When CuS2Tm (Pnma) is measured, the volume is 20.40 Å³/atom (diffraction).
Q: What does r²SCANh give for orthorhombic CuS2Tm [Pnma]?
A: The mean atomic volume is 20.0 Å^3/atom.

Q: What does PBE give for orthorhombic GeNdPt [Imm2]?
A: The formation energy from the elements is -1.06 eV/atom.